Calculations on Ba2In (space group I4/mcm) with LDA yield an electronic DOS in a window of about ±0.2 eV centered on the Fermi energy of 1.080 states/eV per atom. With r²SCAN, we obtain for TiCrMo (space group Imma) an electronic DOS in a window of about ±0.2 eV centered on the Fermi energy of 0.547 states/eV per atom. Calculations on RhSn2 (space group I4/mcm) (+1% equibiaxial strain in (001)) with TM yield an electronic DOS in a window of about ±0.2 eV centered on the Fermi energy of 0.386 states/eV per atom, a strain energy of 2.311 meV atom⁻¹ and an average in-plane stress (tensile positive) of 2.512 GPa. Calculations on Ga4N3As (space group P3m1) (+3% equibiaxial strain in (10-10)) with HSE06 yield an electronic DOS in a window of about ±0.2 eV centered on the Fermi energy of 0.087 states/eV per atom. Calculations on Ti3Mo3AgAl (space group R3) with GGA-PBEsol yield an electronic DOS in a window of about ±0.2 eV centered on the Fermi energy of 1.199 states/eV per atom, a Hill shear modulus of 60.85 GPa, a Young's modulus (Voigt–Reuss–Hill average) of 163.7 GPa, a single-crystal elastic constant C11 of 252.7 GPa, a single-crystal elastic constant C12 of 147.7 GPa and a single-crystal elastic constant C13 of 134.1 GPa. Calculations on Nb2Ag (space group Fmmm) with GGA-PBEsol yield an electronic DOS in a window of about ±0.2 eV centered on the Fermi energy of 0.663 states/eV per atom, a mean magnitude of the group velocity on the Fermi surface of 4.671 10⁵ m/s, a Hill shear modulus of 58.81 GPa, a Young's modulus (Voigt–Reuss–Hill average) of 157.4 GPa, a ν (Hill average) of 0.339 and a longitudinal wave speed c_L in a polycrystal of 5.035 km s⁻¹. With r²SCAN, we obtain for Ru2CoAl4 (space group R-3m) (+2% uniaxial deformation along [11-20]) an electronic DOS in a window of about ±0.2 eV centered on the Fermi energy of 0.494 states/eV per atom, a strain energy of 3.713 meV atom⁻¹ and a stress along the uniaxial loading direction (positive for tension) of 4.258 GPa. With GGA-PBEsol, we obtain for Hf2Mo (space group Cmcm) (-1% uniaxial strain along [010]) an electronic DOS in a window of about ±0.2 eV centered on the Fermi energy of 1.138 states/eV per atom, a strain energy of 0.698 meV atom⁻¹ and a stress along the uniaxial loading direction (positive for tension) of -1.255 GPa. With HSE06, we obtain for TiHfCu2Ge4 (space group P4mm) (on the lattice of TiTaCu2Ge4) an electronic DOS in a window of about ±0.2 eV centered on the Fermi energy of 0.353 states/eV per atom. Calculations on CrNb (space group Pm-3m) (lattice parameters set to TiNb values) with MS2 yield an electronic DOS in a window of about ±0.2 eV centered on the Fermi energy of 1.191 states/eV per atom, a mean magnitude of the group velocity on the Fermi surface of 3.910 10⁵ m/s, a spin polarization P close to the Fermi level of -74.17 % and a maximum spin magnetic moment on a single atom of 1.378 μ_B. Calculations on TiNbAl2 (space group Fm-3m) with SCAN (remark: doubtful) yield an electronic DOS in a window of about ±0.2 eV centered on the Fermi energy of 0.814 states/eV per atom. Calculations on NbNi2 (space group P6/mmm) (at 12 GPa) with MS0 yield an electronic DOS in a window of about ±0.2 eV centered on the Fermi energy of 1.239 states/eV per atom and a mean magnitude of the group velocity on the Fermi surface of 3.534 10⁵ m/s. With r²SCAN, we obtain for D019 Fe3Ga (+1.6% equibiaxial strain in (10-10)) an electronic DOS in a window of about ±0.2 eV centered on the Fermi energy of 0.480 states/eV per atom, a spin polarization P close to the Fermi level of -27.62 %, a maximum spin magnetic moment on a single atom of 2.689 μ_B, a strain energy of -7.451 meV atom⁻¹ and an average in-plane stress (tensile positive) of -0.751 GPa. In the lab, unstrained Fe3Ga (Fm-3m) shows an ordered moment of 2.5 μB (for Fe). With HSE06, we obtain for NbAu3 (space group P4/mmm) an electronic DOS in a window of about ±0.2 eV centered on the Fermi energy of 0.423 states/eV per atom and a mean magnitude of the group velocity on the Fermi surface of 8.311 10⁵ m/s. With GGA-PBEsol, we obtain for Cd2SnPbGe2P2As2 (space group P1) (-1.6% equibiaxial strain in (100)) an electronic DOS in a window of about ±0.2 eV centered on the Fermi energy of 0.119 states/eV per atom, a strain energy of 3.416 meV atom⁻¹ and an average in-plane stress (tensile positive) of -1.415 GPa. With r²SCAN+SOC, we obtain for Ir2ZnAl (space group P4/mmm) an electronic DOS in a window of about ±0.2 eV centered on the Fermi energy of 0.239 states/eV per atom. With WC, we obtain for Cu2CdVS2Se2 (space group Fmm2) an electronic DOS in a window of about ±0.2 eV centered on the Fermi energy of 0.369 states/eV per atom, a spin polarization P close to the Fermi level of 99.97 % and a maximum spin magnetic moment on a single atom of 1.209 μ_B. Calculations on AuAg3 (space group I4/mmm) (-2% biaxial strain in the (001) plane) with LDA yield an electronic DOS in a window of about ±0.2 eV centered on the Fermi energy of 0.262 states/eV per atom and a mean magnitude of the group velocity on the Fermi surface of 12.86 10⁵ m/s. Calculations on V3Ir5 (space group Amm2) with HSE06 yield an electronic DOS in a window of about ±0.2 eV centered on the Fermi energy of 0.520 states/eV per atom, a Hill shear modulus of 169.5 GPa, a Young's modulus (Voigt–Reuss–Hill average) of 435.0 GPa, a ν (Hill average) of 0.283, a longitudinal wave speed c_L in a polycrystal of 5.721 km s⁻¹ and a transverse acoustic velocity v_T in polycrystalline form of 3.147 km s⁻¹. With r²SCAN, we obtain for Zr4CN3 (space group Pm-3m) an electronic DOS in a window of about ±0.2 eV centered on the Fermi energy of 0.281 states/eV per atom. With GGA-PBEsol, we obtain for BaCa4Mg (space group P4/mmm) an electronic DOS in a window of about ±0.2 eV centered on the Fermi energy of 1.315 states/eV per atom, a ħω_p (directional average) of 2.859 eV, a free-carrier plasma energy in the ab plane of 2.947 eV, a bare c-axis plasma frequency ω_p,c of 2.672 eV, a (ρλ)_avg over directions of 21.25 10⁻¹⁶ Ω m² and an in-plane ρλ product of 21.44 10⁻¹⁶ Ω m². Calculations on L12 Ag3In (+1% uniaxial deformation along [111]) with GGA-PBEsol yield an electronic DOS in a window of about ±0.2 eV centered on the Fermi energy of 0.296 states/eV per atom and a mean magnitude of the group velocity on the Fermi surface of 12.18 10⁵ m/s. With LDA, we obtain for CrGa2S4 (space group P-3m1) (+1.5% equibiaxial strain in (0001)) an electronic DOS in a window of about ±0.2 eV centered on the Fermi energy of 0.595 states/eV per atom, a spin polarization P close to the Fermi level of 53.84 % and a maximum spin magnetic moment on a single atom of 2.954 μ_B. With SCAN, we obtain for YScPt4Al2 (space group P-6m2) an electronic DOS in a window of about ±0.2 eV centered on the Fermi energy of 0.524 states/eV per atom.